Calculated properties

Calculations on SrZnSi2N4 (I-4) with WC yield an electron band mass of 0.32 m0.

With BEEF-vdW, we obtain for CdNbPt2 (P4/mmm) an average volume per atom of 17.3 Å³ per atom.

With PET-OMat-S (machine-learned potential), we obtain for InAl2NAs2 (Imm2, #44) (-1.5% biaxial strain parallel to (100)) an average volume per atom of 19.8 Å³ per atom.

With DFT-PBEsol, we obtain for TiZrSn2As2 (P4mm, #99) an average volume per atom of 20.2 Å³ per atom.

With SevenNet-0 (machine-learned potential), we obtain for Ni3In2Sn (P6/mmm, #191) a formation energy from the elements of -0.21 eV atom⁻¹.

Calculations on BaGa3Si (I4mm, #107) with DFT-r2SCAN yield a room-temperature resistivity of 14.2 micro-ohm cm.

With B3PW91, we obtain for MgBeSn2P2As2 (P1, #1) an average volume per atom of 23.6 Å³ per atom.

In the lab, unstrained BiVO4 (C2/c) shows a static permittivity of 68 (polycrystal, microwave measurement at 5 GHz). With DFT-r2SCAN, we obtain for tetragonal scheelite BiVO4 (-1% biaxial strain parallel to (001)) a static ε_r of 62.5.

Calculations on Nb6C2O3N (Cm, #8) with DFT-PBEsol yield an average volume per atom of 11.5 Å³ per atom.

Experiment gives NaBiS2 (alloy, Fm-3m) a band gap of 1.4 eV (nanostructure, optical absorption). With DFT-HSE06, we obtain for NaBiS2 (R-3m, #166) (using the CuBiS2 cell parameters) a calculated lowest direct bandgap of 2.564 eV.

Calculations on TiNbAl4 (F-43m, #216) with DFT-PBEsol yield an average volume per atom of 15.6 Å³ per atom.

With MACE-MPA-0 (machine-learned potential), we obtain for Cs2CdS2 (Ibam, #72) (+0.8% biaxial strain parallel to (010)) an average volume per atom of 36.5 Å³ per atom.